Calculated properties

| Formula | Space group | Case | Theory | Remark | Result | experimental value |
|---|---|---|---|---|---|---|
| 2H-SnS2 | - | - | HSE06+D3(BJ) | - | calculated lowest direct band-gap energy E_dir 2.880 eV | smallest direct gap = 2.88 eV (optical measurement) |
| InAl2P3 | I-4m2, no. 119 | under an applied pressure of 4 GPa | PBEsol+D3(BJ) | - | calculated lowest direct band-gap energy E_dir 1.608 eV | - |
| GaS | Pnnm, no. 58 | uniaxial strain ∥ [100]: -1% | rMGGAC | doubtful: the run may have ended in a false, metastable or unconverged electronic or spin state | calculated lowest direct band-gap energy E_dir 2.833 eV | unstrained GaS (P63/mmc): smallest direct gap = 3.05 eV |
| BSe | R-3m, no. 166 | biaxially strained by +2% in the (0001) plane, cell otherwise fixed | r2SCAN+D3(BJ) | - | calculated lowest direct band-gap energy E_dir 2.986 eV | - |
| V2MoO8 | Cmm2 | -1% uniaxial strain along [001] | AK13 | - | calculated lowest direct band-gap energy E_dir 1.690 eV | - |
| NaScTe2 | R-3m, no. 166 | - | DD-r2SCANH | - | calculated lowest direct band-gap energy E_dir 2.187 eV | - |
| Ga5P4Sb | R3m | at 6 GPa | HISS+SOC | - | calculated lowest direct band-gap energy E_dir 0.798 eV | - |
| SeO2 | P42/mbc, no. 135 | shear strain of +1.5% between the [110] and [001] directions | HSE06+D3(BJ) | - | calculated lowest direct band-gap energy E_dir 5.455 eV; total energy per atom referenced to zero strain 0.090 meV atom⁻¹; shear component of the stress tensor 0.131 GPa | - |
| Cs2PbCl2At2 | I4/mmm, no. 139 | under an applied pressure of 6 GPa | HSE12s | - | calculated lowest direct band-gap energy E_dir 2.405 eV | - |
| Li3Lu2ScPt3Pb3 | Imm2, no. 44 | - | HSE | - | calculated lowest direct band-gap energy E_dir 0.656 eV | - |
| Sc2MgS4 | R3m | - | r²SCAN | - | calculated lowest direct band-gap energy E_dir 1.871 eV | Sc2MgS4 (Fd-3m): band gap = 3.0 eV (powder, 300 K, optical) |
| CsAuS3 | C2/c, no. 15 | - | DFT-LDA | - | calculated lowest direct band-gap energy E_dir 1.869 eV | - |
| NaCaAt3 | P63/mmc, no. 194 | under an applied pressure of 3 GPa | RS-DDH | - | calculated lowest direct band-gap energy E_dir 2.844 eV | - |
| Sr4ZrPb3O12 | P-1, no. 2 | biaxially strained by +1.6% in the (010) plane, cell otherwise fixed | HSE | - | calculated lowest direct band-gap energy E_dir 2.070 eV | - |
| Ga5P2AsBi2 | C2, no. 5 | - | PBE0 | - | calculated lowest direct band-gap energy E_dir 1.203 eV | - |
| Be3ZnO4 | I-42m, no. 121 | - | DD-RSH-CAM | - | calculated lowest direct band-gap energy E_dir 8.234 eV | - |
| GaBrI2 | C2/m, no. 12 | - | HSE06+D3 | - | calculated lowest direct band-gap energy E_dir 3.723 eV | - |
| HfSn2S6 | R-3, no. 148 | under an applied pressure of 2 GPa | DD-r2SCANH | - | calculated lowest direct band-gap energy E_dir 2.040 eV | - |
| Pb2AlTaO6 | Fm-3m, no. 225 | biaxially strained by -3% in the (001) plane, cell otherwise fixed | HSE | - | calculated lowest direct band-gap energy E_dir 3.560 eV; total energy per atom referenced to zero strain 33.94 meV atom⁻¹; mean in-plane normal stress in the tension-positive convention -15.88 GPa | - |
| Al4As3Bi | P-43m | on the lattice of Ga4As3Bi | HSE | - | calculated lowest direct band-gap energy E_dir 1.001 eV | - |
| ZnSiN2 | R3m, no. 160 | under an applied pressure of 9 GPa | LMBJ | - | calculated lowest direct band-gap energy E_dir 1.553 eV | - |
| CdSn4S5 | I4, no. 79 | - | HSE | - | calculated lowest direct band-gap energy E_dir 0.512 eV | - |
| ordered GaAlTe0.5S1.5Se | P1, no. 1 | - | HISS | - | calculated lowest direct band-gap energy E_dir 3.428 eV | - |
| ordered Cd0.75Zn0.25S0.5Te0.5 | R3m, no. 160 | - | HSE | - | calculated lowest direct band-gap energy E_dir 0.957 eV | - |
| NaTl3Br4 | Cmmm, no. 65 | +3% [010] uniaxial strain, lateral dimensions fixed | r²SCAN | - | calculated lowest direct band-gap energy E_dir 2.503 eV | - |
| CsNaZnS2 | C2/c, no. 15 | - | GGA-PBEsol | - | calculated lowest direct band-gap energy E_dir 2.460 eV | - |
| Li6NBr3 | P-3m1, no. 164 | - | PBEsol+D3 | - | calculated lowest direct band-gap energy E_dir 1.921 eV | - |
| Li2HgSiSe2Te2 | Fmm2, no. 42 | shear strain of +2.4% between the [010] and [100] directions | HSE | - | calculated lowest direct band-gap energy E_dir 1.359 eV; total energy per atom referenced to zero strain 0.466 meV atom⁻¹; shear component of the stress tensor 0.229 GPa | - |
| MgPbC4N4S4 | I-4 | - | r2SCAN+rVV10+SOC | - | calculated lowest direct band-gap energy E_dir 2.255 eV | - |
| BiSbIn2O6 | Pmn21 | +1% uniaxial strain along [001] | SCAN+rVV10 | - | calculated lowest direct band-gap energy E_dir 2.387 eV | - |
| KVOBr3Cl | P1, no. 1 | biaxially strained by -0.75% in the (001) plane | HSE | - | calculated lowest direct band-gap energy E_dir 2.075 eV | - |
| PdO2 | R-3m, no. 166 | - | DD-RSH-CAM | - | calculated lowest direct band-gap energy E_dir 3.677 eV | - |